First-principles data

CeIn4Al3(BO3)8 [R-3], neutral O vacancy, O-rich
functional: HSE06
formation enthalpy: 4.7 eV

Ba2O10Ru3 [C2/m]
functional: r²SCAN
net magnetization: 0.0 Bohr magnetons per atom

GaS18Sc17Te9 [Imm2]
functional: HSEsol
computed energy gap: 1.2 eV

AsGa2Ge2Te [R-3m]
functional: r²SCAN+rVV10
enthalpy of formation: -0.3 eV atom⁻¹

BiSe4Sr4Y [I4/m]
functional: r²SCAN
modulus of rigidity: 31 GPa
elastic modulus (E): 75 GPa

STl2 [P-3m1]
functional: r²SCAN+rVV10
ρ_calc: 8.13 g cm⁻³
cohesive energy: 3.00 eV atom⁻¹
density of states at the Fermi level: 0.064 per eV per atom
experiment: STl2 (R-3): density = 8460 kg/m³ (298 K), cohesive energy = 2.52 eV per atom (heats of formation)

NiRu3 [P63/mmc], (10-10) surface, no spin
functional: r²SCAN
vacuum work function: 4.9 eV

BH4In [F-43m]
functional: HSE06
computed minimum direct band gap: 3.81 eV

Dy2O2(CN2) [P-3m1]
functional: r²SCAN
remark: 4f moments left out
net magnetization: 0.0 Bohr magnetons per atom

ordered Mg0.5Hg0.5Se [Pmn21]
functional: r²SCAN+rVV10
ρ_calc: 5.79 g cm⁻³
energy above the convex hull of competing phases: 35 meV/atom
cohesive energy: 2.82 eV atom⁻¹

B4Fe3Mo [Pm]
functional: r²SCAN, with faces that a learned potential relaxed and DFT didn't
formation energy of a 5 nm nanoparticle from MLIP-relaxed slabs (no DFT relaxation): -0.086 eV atom⁻¹

Cd2BeTe3 [Cmc21], carriers: electrons
functional: HSE06 with spin-orbit coupling where it matters, over all directions
conduction-band effective mass: 0.15 m_e

Sc2TaS6 [R-3], (10-17) surface
functional: r²SCAN+D4
surface energy: 0.2 J m⁻²

Al2O9Y4 [P21/c]
functional: an estimate of Ce³⁺'s light (r²SCAN+U ΔSCF and a learned potential's force constants)
estimated ΔE_Stokes(Ce³⁺): 0.19 eV
estimated spectral width of each of the two luminescence bands of trivalent cerium at 300 K: 184 meV

MoNiPt [Pmmn]
functional: r²SCAN
enthalpy of formation: -0.2 eV atom⁻¹

CsRh8Sb5 [P4/mmm]
functional: r²SCAN
computed energy gap: 0.0 eV

Au22Be15Ir10 [I4/mmm]
functional: r²SCAN
ρ_calc: 16.54 g cm⁻³
energy above the convex hull of competing phases: 1 meV/atom
cohesive energy: 4.66 eV atom⁻¹
density of states at the Fermi level: 0.21 per eV per atom

ClNd4O8PSi2 [P21/m]
functional: r²SCAN
enthalpy of formation: -3.2 eV atom⁻¹

O7TeV2 [P212121]
functional: r²SCAN
self-trapped hole (STH) level above Ev: 2.25 eV
self-trapped hole (STH) binding energy: 1.02 eV

La2O7Sn2 pyrochlore
functional: r²SCAN+rVV10
modulus of rigidity: 87 GPa
elastic modulus (E): 223 GPa

Bi2C2Ti3 [R-3m]
functional: r²SCAN+rVV10
ρ_calc: 8.19 g cm⁻³
energy above the convex hull of competing phases: -13 meV/atom
cohesive energy: 5.73 eV atom⁻¹
density of states at the Fermi level: 0.34 per eV per atom

Ba3O6Zr2 [I4/mmm], (001) surface
functional: r²SCAN
surface energy: 0.5 J m⁻²

O4Si3 [C2]
functional: HSE06
computed energy gap: 4.4 eV

ZnInPS [R3m]
functional: HSE06
computed minimum direct band gap: 1.72 eV

FeV3N4 [P63/mmc], (11-21) surface
functional: r²SCAN
surface energy: 2.9 J m⁻²

HgInS4Y [Imma]
functional: DD-r²SCANH with spin-orbit coupling
computed energy gap: 1.7 eV

H2LiP3 [Pna21]
functional: r²SCAN
ρ_calc: 1.68 g cm⁻³
cohesive energy: 2.97 eV atom⁻¹

B3O9Sr3Y [R-3]
functional: HSE06
computed minimum direct band gap: 6.27 eV
ρ_calc: 4.15 g cm⁻³
energy above the convex hull of competing phases: 9 meV/atom

VO2(M1) [P21/c]
functional: r²SCAN
site magnetic moment (max.): 0.86 μB
spontaneous magnetization: 0.40 T
absolute spin polarisation at the Fermi level: 100 %
FM stabilisation energy against the most favourable competing order: 55 meV per magnetic atom

Hf2GeSiO8 [P-1]
functional: HSE06
computed energy gap: 6.3 eV

BeN2Si [Pmc21]
functional: r²SCAN
CB to CB+1 separation ΔE at the CBM k-point: 2.85 eV
minimum energy spacing between the highest and second-highest valence bands near the band edge: 0.05 eV
hole effective mass in the lightest direction: 0.87 m_e
highest hole effective mass in any crystal direction: 5.77 m_e
magnitude of the exchange splitting of the valence band edge: 0.00 eV
separation ΔE between the top valence band and the next lower band at the hole band edge: 0.10 eV

FeMo15S31Ti [P1]
functional: r²SCAN
enthalpy of formation: -0.9 eV atom⁻¹